AuAlPCl [R3m] by PBE => density of states within about 0.2 eV of the Fermi level 0.237 states/eV per atom, mean Fermi velocity 4.572 10⁵ m/s
Al2C4Mo3Ti3 [No. 156], at p = 2.5 GPa by r2SCAN => volume 12 Å³ per atom
Co3NiSi8 [No. 65], +4.5% strain along [100], no Poisson relaxation by GFN1-xTB (tight binding) => energy relative to the unstrained cell 16.71 meV/atom, uniaxial stress, positive in tension 7.860 GPa
Mn3PtF8 [P-42m] by r2SCAN => largest spin moment on one atom 4.594 μB
GePb [No. 216] by PBEsol => volume 32 Å³ per atom
Mo3InTe3 [P63/m], +3% biaxial strain in the (0001) plane by r2SCAN => volume 28 Å³ per atom
Al12P6As3BiSb2 [P1] by HSEsol => theoretical smallest direct gap 1.290 eV
coesite (SiO2) [C2/c], -3% biaxial strain in the (001) plane by PBEsol => energy relative to the unstrained cell 13.07 meV/atom, mean in-plane stress, positive in tension -6.264 GPa
Cd2Cr3O8 [No. 2] by PBE+U => lattice constant a 5.054 Å, lattice constant b 5.966 Å, lattice constant c 6.301 Å
thallous chloride [No. 225] by HSE03 => theoretical band gap 3.1 eV [observed: TlCl (cubic, Pm-3m): band gap 3.2 eV]
GaN3Y2 [No. 139], lattice parameters set to Y2InN3 values by PBE0@PBE => theoretical smallest direct gap 2.166 eV
Fe3InO6 [No. 146] by PET-OMat-S (machine-learned potential) => bulk modulus 172 GPa
Co2O4PdPt [No. 12], biaxially strained by +1.5% in the (100) plane by PET-OMAD-S (machine-learned potential) => volume 10 Å³ per atom
Cl2Cs2F4W [No. 123] by PBE => energy of formation -1.8 eV per atom
iron palladium [No. 221] by revTPSS (remark: not the ground state) => net moment 1.7 μB per atom [observed: FePd (alloy, Fm-3m): saturation moment per atom 1.685 μB (magnetic induction)]
Ga2InO6Sc [No. 146], biaxially strained by +1.5% in the (0001) plane by GW (G0W0 from PBE) => theoretical smallest direct gap 4.243 eV
V2SeS [Imm2] by r2SCAN => energy of formation -0.7 eV per atom
RhRu3 [No. 221] by PBE+D3(BJ) => theoretical band gap 0.0 eV
NbO8TaY2 [No. 5], biaxially strained by -1.2% in the (010) plane by PBE (remark: doubtful) => mean electron mass 2.13 electron masses
Pb8SSe4Te3 [Pm] by SCAN (remark: doubtful) => hole mass (harmonic mean over directions) 0.137 m_e
SbScSeTe2 [No. 11] by PBE+D3(BJ) => theoretical band gap 0.6 eV
joegoldsteinite (manganese thiochromite) by PW91 (remark: not the ground state) => largest spin moment on one atom 4.340 μB [observed: ordered moment 4.7 μB (powder, for Mn, 4.2 K, neutron diffraction)]
hexagonal GeSb4Te7 [P-3m1], -2% biaxial strain in the (0001) plane by PBE0@PBE (remark: doubtful: the step to a band edge, which was taken from another method's bands, may not hold here) => theoretical band gap 0.9 eV [observed: GeSb4Te7 (amorphous): optical gap 0.5 eV (film, optical transmission)]
CHfN2Ti2 [No. 156], biaxially strained by +1.2% in the (0001) plane by PBEsol => density of states within about 0.2 eV of the Fermi level 0.351 states/eV per atom, energy relative to the unstrained cell 5.092 meV/atom, mean in-plane stress, positive in tension 6.524 GPa
CdMgO3Zn [No. 156] by PBEsol => volume 11 Å³ per atom
B7N8Sb [No. 187] by PBE+D3(BJ) => density of states within about 0.4 eV of the Fermi level 0.110 states/eV per atom
CsMgNaSe2 [No. 115] by PBEsol => hole mass (harmonic mean over directions) 1.236 m_e
CdCsF2I [No. 47], lattice parameters set to CsPbF2I values by HSE06@PBE => theoretical band gap 2.7 eV
BaFe2TiO6 [R3] by PBEsol (remark: doubtful) => mean electron mass 4.96 electron masses
PtSi4Ta3 [No. 6] by PBEsol => lattice constant a 5.039 Å, lattice constant b 3.878 Å, lattice constant c 6.246 Å, density 11.71 g/cm³, mean distance to the nearest neighbour 2.470 Å, β of the conventional cell 98.86 °
O6PbSc2Ti [No. 155], at p = 6 GPa by PBE => volume 12 Å³ per atom
PtNiGeSi [Pm], +2.4% biaxial strain in the (001) plane by PET-MAD-S 1.6 (machine-learned potential) => energy relative to the unstrained cell 10.89 meV/atom, mean in-plane stress, positive in tension 4.847 GPa